First-principles data

| Crystal | Symmetry | Case | Method | Result | experiment |
|---|---|---|---|---|---|
| ZrRu3B | Pm-3m | (100) surface | the study of adsorption in the RPA (on RPBE's orbitals and structures) | energy of on-top CO relative to the most favourable alternative site in the random-phase approximation 0.27 eV | - |
| Mg3Rh | P63cm, no. 185 | H_i | r2SCAN meta-GGA | H–host binding energy for a single guest atom 0.33 eV; ΔV_rel(H_i) 2.8 Å3; H-induced change in net cell magnetic moment (one atom added) 0.00 μ_B | - |
| ZnWN2 | P63/mmc, no. 194 | - | r2SCAN meta-GGA | crystal elongation from the Wulff construction 1; flatness of the crystal's equilibrium form 1.51; area-weighted mean surface energy from the Wulff construction 1.98 J m-2; nanoparticle formation energy (size 5 nm) -0.258 eV atom⁻¹; equilibrium morphology sphericity 0.94 | - |
| BaAg2In2 | Pnma, no. 62 | - | r2SCAN meta-GGA | volume 26.8 Å^3/atom | - |
| triclinic BiNbO4 | - | Zn_i | r2SCAN, against HSE06's band edges | donor depth below Ec 0.76 eV; depth of the defect's deepest level from the nearer band edge 0.76 eV | - |
| Y3SCl3 | R-3, no. 148 | (0001) slab | r2SCAN+rVV10 | surface formation energy 0.11 J m-2 | - |
| Pb4SnTeS4 | R3m, no. 160 | - | HSE06+D3 | enthalpy of formation -0.53 eV atom⁻¹ | - |
| Y3BiO7 | Cmcm, no. 63 | - | r2SCAN meta-GGA | density 6.42 g/cc; signed distance to the hull of all other phases (positive above) 11 meV atom⁻¹; cohesive energy Ec 6.12 eV atom⁻¹ | - |
| CaZrSi2O7 | C2, no. 5 | - | r2SCAN meta-GGA | theoretical bandgap energy 5.37 eV | - |
| AgInGeSe4 | I-4 | (114) surface | r2SCAN+rVV10 | surface formation energy 0.62 J m-2 | - |
| Ho4Ni3Zn | Pmm2, no. 25 | - | r2SCAN meta-GGA | enthalpy of formation -0.42 eV atom⁻¹ | - |
| TlBiSe2 | R-3m, no. 166 | - | r2SCAN meta-GGA | modulus of rigidity (G) 22 GPa; Young's modulus 55 GPa | - |
| KPb3Te4 | Cmmm, no. 65 | face: (2 0 1) | r2SCAN+rVV10 | surface energy of the most stable (201) termination 0.19 J m-2 | - |
| CdZn3Se4 | P-43m, no. 215 | - | DD-r2SCANH with spin-orbit coupling | theoretical bandgap energy 2.40 eV | CdZn3Se4 (alloy, F-43m): band gap 2.46 eV (film, 15 K, photoluminescence) |
| HfZnAl | Cmmm | - | r2SCAN meta-GGA | volume 17.0 Å^3/atom | - |
| Bi2Ir2O7 | Fd-3m, no. 227 | - | HSE06 hybrid DFT | theoretical bandgap energy 0.00 eV | band gap 0 eV (a metal, no gap) |
| CaHf2P3 | P63/mmc, no. 194 | - | r2SCAN meta-GGA | theoretical bandgap energy 0.00 eV | - |
| MoSi2-type Hf2Cu | - | - | r2SCAN+rVV10 | net spin moment 0.00 μ_B/atom | - |
| ilmenite-type MgTiO3 | - | - | r2SCAN+rVV10 | enthalpy of formation -3.31 eV atom⁻¹ | formation enthalpy -1573 kJ/mol (geikielite, rhombohedral, 298 K) |
| MgTi3 | Pm-3m, no. 221 | (110) slab | r2SCAN meta-GGA | surface formation energy 1.62 J m-2 | - |
| MgAgSb | I-4c2, no. 120 | - | r2SCAN meta-GGA | volume 22.4 Å^3/atom | volume 22.27 Å³/atom (diffraction) |
| LiZr4N5 | I4/m, no. 87 | - | r2SCAN meta-GGA | enthalpy of formation -1.82 eV atom⁻¹ | - |
| Nb3AlC2 | P63/mmc, no. 194 | compare: elements | DFT-LDA | LDA equilibrium volume 12.97 Å^3/atom; LDA formation energy -0.629 eV atom⁻¹ | - |
| Li3GdP2 | P-3m1, no. 164 | (01-12) slab | r2SCAN meta-GGA | surface formation energy 0.84 J m-2 | - |
| Nb4VGe3 | I4/mcm, no. 140 | - | r2SCAN meta-GGA | enthalpy of formation -0.55 eV atom⁻¹ | - |
| CuMgInTe3 | Cm, no. 8 | - | HSE06 hybrid DFT | theoretical bandgap energy 1.38 eV | - |
| Sc2Pd3Ag3 | P63/mmc, no. 194 | - | r2SCAN meta-GGA | modulus of rigidity (G) 40 GPa; Young's modulus 108 GPa | - |
| HfGe2O6 | Pbcn, no. 60 | - | HSEsol | theoretical bandgap energy 5.14 eV | - |
| Li2Mn2Si2O7 | Ama2, no. 40 | (100) slab | r2SCAN+U | VBM depth below vacuum 4.85 eV | - |
| MgFeGe | P4/nmm | - | r2SCAN meta-GGA | site magnetic moment (max.) 2.69 μ_B; magnetization 0.61 T; absolute DOS spin polarization at EF 9 %; lowest energy among non-FM spin configurations, referenced to FM 6 meV per magnetic atom | - |
| Nd2SiS5 | P21/c, no. 14 | - | r2SCAN meta-GGA | effective mass of electrons 1.71 m₀ | - |
| Ag2BeSiTe4 | I-42m, no. 121 | - | r2SCAN+rVV10 | bulk elastic modulus 52 GPa | - |